How well do first-principles methods describe beta-IrSn4?

### Band gap
| source | value | notes |
|---|---|---|
| r²SCAN | 0.00 eV | calculated |
| PBE | 0.00 eV | calculated |
| lab | 0 eV | a metal, no gap |

### Debye temperature
| source | value | notes |
|---|---|---|
| r²SCAN | 251 K | calculated |
| lab | 256 K | from the low-temperature specific heat, on a single crystal |

### Volume
| source | value | notes |
|---|---|---|
| r²SCAN | 23.2 Å³/atom | calculated |
| PBE | 23.9 Å³/atom | calculated |
| lab | 22.66 Å³/atom | diffraction |